Calculated properties

Ta2InSe2S2 (Imm2) was studied in r2SCAN, where its lattice constant a equals 3.426 Å, its lattice constant b equals 16.06 Å, its lattice constant c equals 5.884 Å, its density equals 7.168 g/cm³ and its mean distance to the nearest neighbour equals 2.592 Å.

Rh2Ni3 (Immm) (+0.75% biaxial strain in the (001) plane) was studied in PBEsol, where its lattice constant a equals 2.621 Å, its lattice constant b equals 3.537 Å, its lattice constant c equals 12.72 Å, its density equals 10.75 g/cm³, its mean distance to the nearest neighbour equals 2.514 Å and its shortest distance from Ni to its first shell of neighbours equals 2.505 Å.

AuPt5 intermetallic (C2/m, monoclinic) (at 16 GPa) was studied in PBEsol, where its lattice constant a equals 9.104 Å, its lattice constant b equals 2.729 Å, its lattice constant c equals 7.768 Å, its density equals 22.29 g/cm³ and its mean distance to the nearest neighbour equals 2.722 Å.

Within r2SCAN, Ir3Se2Te4 (C2/m, monoclinic) is found to have a lattice constant a of 19.57 Å, a lattice constant b of 3.941 Å, a lattice constant c of 5.281 Å, a density of 10.16 g/cm³, a mean distance to the nearest neighbour of 2.577 Å and a β of the conventional cell of 92.40 °.

Sr2MnWO6 (P21/c) was studied in PBEsol (remark: not the ground state), where its lattice constant a equals 5.624 Å, its lattice constant b equals 5.646 Å, its lattice constant c equals 9.717 Å, its density equals 6.724 g/cm³, its mean distance to the nearest neighbour equals 2.059 Å and its β of the conventional cell equals 125.3 °. Experimentally, it has a = 5.676 Å (powder, 295 K, X-ray diffraction, on the paper's own axes). Experimentally, Sr2MnWO6 (cubic, (NH4)3FeF6 type, Fm-3m) has a density of 6.59 g/cm³ (calculated from lattice constant).

Within r2SCAN, Bi2AsS2 (C2/m) is found to have a lattice constant a of 10.98 Å, a lattice constant b of 4.074 Å, a lattice constant c of 12.88 Å, a density of 6.965 g/cm³, a mean distance to the nearest neighbour of 2.559 Å and a β of the conventional cell of 112.8 °.

Ca8Mg5Zn intermetallic (Cmmm, orthorhombic) (at 4 GPa) was studied in r2SCAN (remark: doubtful), where its lattice constant a equals 5.132 Å, its lattice constant b equals 30.16 Å and its lattice constant c equals 5.131 Å.

Within r2SCAN, Ru2Ni6Si3Ge (Pm) (-1% biaxial strain in the (100) plane) is found to have a lattice constant a of 5.647 Å, a lattice constant b of 3.576 Å, a lattice constant c of 6.886 Å, a density of 8.492 g/cm³, a mean distance to the nearest neighbour of 2.290 Å and a shortest distance from Si to its first shell of neighbours of 2.208 Å.

Within r2SCAN, Sc5SeP4 (R-3m, rhombohedral) is found to have a lattice constant a of 3.778 Å, a lattice constant c of 46.41 Å, a density of 3.713 g/cm³ and a mean distance to the nearest neighbour of 2.637 Å.

CeAs5 (cerium arsenide) (P21/m, monoclinic) was studied in PBEsol, where its lattice constant a equals 4.699 Å, its lattice constant b equals 10.15 Å, its lattice constant c equals 5.806 Å, its density equals 6.611 g/cm³, its mean distance to the nearest neighbour equals 2.545 Å and its β of the conventional cell equals 111.0 °.

Within r2SCAN, Hf2InN (hafnium indium nitride) (P63/mmc, hexagonal) is found to have a lattice constant a of 3.228 Å, a lattice constant c of 14.75 Å, a density of 12.12 g/cm³ and a mean distance to the nearest neighbour of 2.449 Å. Experiment gives it c = 14.74 Å (Cr2AlC type).

fcc silver (-0.75% isotropic strain within the (111) plane) was studied in r2SCAN (remark: doubtful: the k-mesh, or the interpolation on it, may be too coarse), where its lattice constant a equals 4.093 Å, its density equals 10.45 g/cm³, its longest distance from Ag to its first shell of neighbours equals 2.908 Å and its strain normal to the (111) plane equals 0.652 %. In the lab, unstrained Ag (Fm-3m) shows a = 4.08 Å and a density of 10.5 g/cm³ (pure).

Within r2SCAN, HfNi2Si2 (hafnium nickel silicide) (I4/mmm, tetragonal) (under uniaxial strain of -0.5% in the [110] direction) is found to have a lattice constant a of 3.714 Å, a lattice constant c of 9.630 Å, a density of 8.803 g/cm³, a mean distance to the nearest neighbour of 2.367 Å, a shortest distance from Si to its first shell of neighbours of 2.244 Å and a longest distance from Si to its first shell of neighbours of 2.295 Å.

Within r2SCAN, Ta2W4Mo intermetallic (R-3m, rhombohedral) (under uniaxial strain of +1.2% in the [0001] direction) is found to have a lattice constant a of 4.494 Å, a lattice constant c of 19.79 Å, a density of 17.17 g/cm³, a mean distance to the nearest neighbour of 2.736 Å, a shortest distance from Mo to its first shell of neighbours of 2.756 Å and a longest distance from Mo to its first shell of neighbours of 2.796 Å.

Within PBEsol, RbScTe2 (R-3m) is found to have a lattice constant a of 4.257 Å, a lattice constant c of 25.06 Å, a density of 4.884 g/cm³ and a mean distance to the nearest neighbour of 3.089 Å.

NiAg2In3 intermetallic (P3m1, trigonal) was studied in r2SCAN, where its lattice constant a equals 3.194 Å, its lattice constant c equals 13.42 Å, its density equals 8.672 g/cm³ and its mean distance to the nearest neighbour equals 2.784 Å.